We ran HSE06 hybrid DFT on Li8Sb2O9 (space group P-1, triclinic) and found that its theoretical smallest valence-to-conduction band separation at the same k-point is 4.31 eV.
We ran HSE06 hybrid DFT on HgPdO2 (space group C2/m, monoclinic) and found that its theoretical smallest valence-to-conduction band separation at the same k-point is 2.47 eV.
When Li2SrP4O12 (space group P1, triclinic) is calculated with HSE06 hybrid DFT, the theoretical smallest valence-to-conduction band separation at the same k-point is 7.40 eV and the density ρ is 2.72 g/cm3.
We ran r²SCAN+rVV10 on lithium dihydrogen arsenate (LiH2AsO4) (space group P1, triclinic) and found that its theoretical smallest valence-to-conduction band separation at the same k-point is 4.93 eV.
We ran HSE06 hybrid DFT on Ba3Ho2O6 (space group Cmcm, orthorhombic) (remark: 4f levels left out) and found that its theoretical smallest valence-to-conduction band separation at the same k-point is 4.00 eV.
We ran r2SCAN meta-GGA on Cu2TcO4Cl3 (space group C2) and found that its theoretical smallest valence-to-conduction band separation at the same k-point is 1.12 eV.
When Na5CrBr8 (space group Cmmm, orthorhombic) is calculated with r²SCAN+rVV10, the theoretical smallest valence-to-conduction band separation at the same k-point is 2.52 eV.
When BaSrHg2O4 (space group R-3m) is calculated with HSE06 hybrid DFT, the theoretical smallest valence-to-conduction band separation at the same k-point is 4.01 eV.
We ran r²SCANh on CsBiO2 (space group C2/c, monoclinic) and found that its theoretical smallest valence-to-conduction band separation at the same k-point is 3.39 eV, its theoretical band gap with SOC is 3.31 eV, its density ρ is 6.37 g/cm3 and its ΔE vs. competing phases is -17 meV/atom.
When BeCoSiO4 (space group I212121, orthorhombic) is calculated with r2SCAN meta-GGA, the theoretical smallest valence-to-conduction band separation at the same k-point is 2.13 eV.
We ran DFT (PBE) on Cs2O (space group Pnma) and found that its theoretical smallest valence-to-conduction band separation at the same k-point is 0.63 eV. As measured, Cs2O (R-3m) has a smallest direct gap of 2.2 eV (powder, 4.2 K, optical absorption).
We ran HSE06 hybrid DFT on Cs2Pa(O2)F5 (space group P1, triclinic) and found that its theoretical smallest valence-to-conduction band separation at the same k-point is 4.13 eV.
We ran HSE06 hybrid DFT on K4As2O7I2 (space group C2, monoclinic) and found that its theoretical smallest valence-to-conduction band separation at the same k-point is 3.10 eV.
We ran r2SCAN meta-GGA on LiSiBO4 (space group I-4, tetragonal) (NSP calculation) and found that its theoretical smallest valence-to-conduction band separation at the same k-point is 7.89 eV.
When Ba(OH)2·H2O (space group Cm, monoclinic) is calculated with r²SCAN+rVV10, the theoretical smallest valence-to-conduction band separation at the same k-point is 4.84 eV.
We ran HSE06 hybrid DFT on Ba3Ge4Se (space group P-43m, cubic) and found that its theoretical smallest valence-to-conduction band separation at the same k-point is 1.60 eV.